Calculated properties

Compound	Symmetry	System	Functional	Remark	Result	experiment
VTe2 (vanadium telluride)	P-6m2	on the lattice of MoTe2	rev-vdW-DF2	-	magnetic moment 0.30 μB/atom	-
Nb-W compound Nb7W5	Cmmm	-	PET-OMat-S (machine-learned potential)	-	bulk modulus 215 GPa	-
wolframite-type NiWO4	-	-1% biaxial strain in the (010) plane	GGA-PBEsol	-	magnetic moment 0.33 μB/atom	-
Sr3Bi2Se4Te2	R-3m	-	r2SCAN+D3(BJ)	-	volume 31.7 Å³/atom	-
XeC2O4F2	C2/m	-	rVV10	-	mean distance from the C site to its 2 nearest neighbours 1.173 Å	-
RbCuFeTe2	I-4m2	-	MACE-MPA-0 (machine-learned potential)	not the ground state	shear modulus (Hill average) 14.18 GPa; Young's modulus (Hill average) 35.60 GPa; elastic constant C11 57.57 GPa; elastic constant C12 5.28 GPa; elastic constant C13 14.00 GPa; elastic constant C33 38.05 GPa	-
Mn-Pt-Sn compound MnPtSn	F-43m	on the lattice of UPtSn	HSE	-	density of states within about 0.2 eV of the Fermi level 0.484 states/eV per atom; spin polarisation near the Fermi level -15.18 %; largest spin moment on one atom 4.588 μB	unstrained MnPtSn (cubic half-Heusler, F-43m): ordered moment = 3.52 μB (for Mn, 2 K, powder neutron diffraction)
W2TiMoTe8 (tungsten titanium molybdenum telluride)	Pmm2	-	rev-vdW-DF2	-	density of states within about 0.4 eV of the Fermi level 0.481 states/eV per atom	-
Pt2CoAl2	I4/mmm	on the lattice of Ru2CoAl2	HSE	-	calculated band gap 0.00 eV	-
InPS2Se2	P1	-	HSE	doubtful	hole mass (harmonic mean over directions) 0.809 m_e	-
Ca-Ce-Pd compound Ca3CePd4	P4/mmm	-	r²SCAN	-	magnetic moment 0.12 μB/atom	-
Ti-Pt-Al compound Ti2PtAl3	P63/mmc	+1% biaxial strain in the (0001) plane	MS-B86bl	doubtful	magnetic moment 0.40 μB/atom	-
TaGe2 (tantalum germanide)	P4/nmm	-	optB86b-vdW	-	volume 17.2 Å³/atom	TaGe2 (P6222): volume = 15.79 Å³/atom (diffraction)
Zr3S (zirconium sulfide)	P6322	-	r2SCAN+rVV10	-	volume 21.6 Å³/atom	-
WNi2	C2/m	-	vdW-DF-C09	-	density of states within about 0.2 eV of the Fermi level 0.869 states/eV per atom	-
MgBiSeS	R3m	-	LDA	-	density of states within about 0.2 eV of the Fermi level 0.338 states/eV per atom; mean Fermi velocity 5.754 10⁵ m/s	-